Calculated properties

K2BaTa2O7 (I4/mmm) by r2SCAN+rVV10 (remark: doubtful: it includes the strain energy of another functional's geometry) → ΔEf -3.1 eV/atom
Fe3PtNi4 (C2/m) by LDA+SOC → electronic density of states near the Fermi level (within about 0.2 eV) 0.922 states/eV per atom, largest local magnetic moment (spin contribution) 2.598 μ_B, magnitude of the largest atomic orbital magnetic moment 0.079 μ_B
calcium acetylide (CaC2) (I4/mmm), (001) in-plane biaxial strain of +4.5% by optB88-vdW → cell volume per atom 17 A^3/atom; vs experiment: unstrained CaC2 (P-1): volume 16.32 Å³/atom (diffraction)
Cd2Mg2SeTe3 (P3m1) by B1WC → theoretical band gap 2.1 eV
Hf2Pd2GaBi (P-4m2) by r2SCAN → ΔEf -0.6 eV/atom
Pd9NiAg2 (P4/mmm), (001) in-plane biaxial strain of -3% by MACE-MPA-0 (machine-learned potential) → cell volume per atom 15 A^3/atom
Co4PtAl5 (P4/mmm) by r2SCAN → lattice parameter a 2.805 angstrom, lattice constant c 15.10 angstrom, density 7.908 g cm⁻³, mean NN distance 2.471 angstrom, d_min(Pt–first shell) 2.681 angstrom, distance from platinum to the furthest atom in its first coordination sphere 2.805 angstrom
CdHg3Zn4Te8 (P3m1) by Stillinger-Weber (force field) → cell volume per atom 31 A^3/atom
C10H14O4Pt (P-1) by optB88-vdW (remark: doubtful) → harmonic average of the effective mass of holes over crystal directions 2.244 m0
Zr5WZn2 (I4/mmm), -3% biaxial strain in (110), no Poisson relaxation by r2SCAN → electronic density of states near the Fermi level (within about 0.2 eV) 0.967 states/eV per atom, strain energy Es 25.37 meV/atom, mean in-plane normal stress in the tension-positive convention -7.557 GPa
SnBiSe3 (R-3) by rev-vdW-DF2 → cell volume per atom 29 A^3/atom
V4N (Pm-3m), (110) in-plane biaxial strain of +1% by MVS → electronic density of states near the Fermi level (within about 0.2 eV) 1.080 states/eV per atom
KNiGaF6 (P312), uud spin arrangement by HSEsol → theoretical band gap 6.4 eV
ordered Sr0.5Ca0.5P2 (C2), P = 2 GPa by HSE12 → theoretical band gap 0.0 eV
Sn2GePb (P-6m2) by LDA (remark: doubtful: it includes the strain energy of another functional's geometry) → ΔEf 0.2 eV/atom
cerium monosilicide (CeSi) (Pnma), -0.8% uniaxial deformation along [010] by PBEsol → cell volume per atom 22 A^3/atom; vs experiment: unstrained CeSi (Pnma): volume 24.42 Å³/atom (diffraction)
UIn (P4/mmm) by PBEsol+SOC → electronic density of states near the Fermi level (within about 0.2 eV) 1.840 states/eV per atom, magnitude of the largest atomic orbital magnetic moment 0.601 μ_B
CaRu2S5O (Cm), -1% uniaxial deformation along [100] by PBEsol+DMFT → theoretical band gap 0.0 eV
La4NiPdSn8 (Cm) by r2SCAN → ⟨dNN⟩ (Ni site, 5-fold coordination) 2.553 angstrom
Fe6Pd5Ni (Immm) by r2SCAN → electronic density of states near the Fermi level (within about 0.4 eV) 0.630 states/eV per atom, spin polarization near the Fermi level -59.03 %, largest local magnetic moment (spin contribution) 3.230 μ_B
KIBr6 (P-1) by RS-DDH → theoretical direct gap Eg,dir 3.422 eV
TaAgCu (P4/nmm), -1.5% strain along [100], no Poisson relaxation by PET-OMat-S (machine-learned potential) → strain energy Es 2.424 meV/atom, uniaxial tensile stress (negative in compression) -3.314 GPa
Y2Pd3ZnSi4 (P-4m2), -1% biaxial strain in the (001) plane by PBEsol (remark: doubtful) → strain energy Es 0.756 meV/atom
Co2Pd3Ni3 (Pm) by PBEsol → theoretical band gap 0.0 eV
tristrontium tungstate (Sr3WO6) (C2/m) by LAK (remark: doubtful: it includes the strain energy of another functional's geometry) → ΔEf -3.0 eV/atom
C3H5N9 (P-1), (001) in-plane biaxial strain of -2% by HISS → electron band mass 1.93 m0
lithium tetrachlorogallate (LiGaCl4) (I-4), P = 2 GPa by HSE06+BSE → electron–hole binding energy of the lowest direct excitonic state 1.468 eV, energy of the first bright exciton 4.743 eV, n(589 nm) with excitonic effects 1.853
Mg2Ge2P3As (Amm2), P1 ordering, 50% unlike pairs by r2SCAN+SOC (remark: doubtful: it includes the strain energy of another functional's geometry) → E − E(C2 ordering) 125.0 meV/atom
Ca2Bi2O7 (C2/m) by HSE06 → theoretical band gap 2.5 eV
CrNbN2 (Cm) by HSE06 → largest local magnetic moment (spin contribution) 2.699 μ_B
AsOF (Cc), (100) in-plane biaxial strain of +1% by r2SCAN+D3(BJ) → electron band mass 0.89 m0
Co3CuSe4S4 (C2/m), +1.5% shear deformation between [010] and [100] by HSE06 → electronic density of states near the Fermi level (within about 0.4 eV) 0.225 states/eV per atom, strain energy Es 0.373 meV/atom, shear stress 0.478 GPa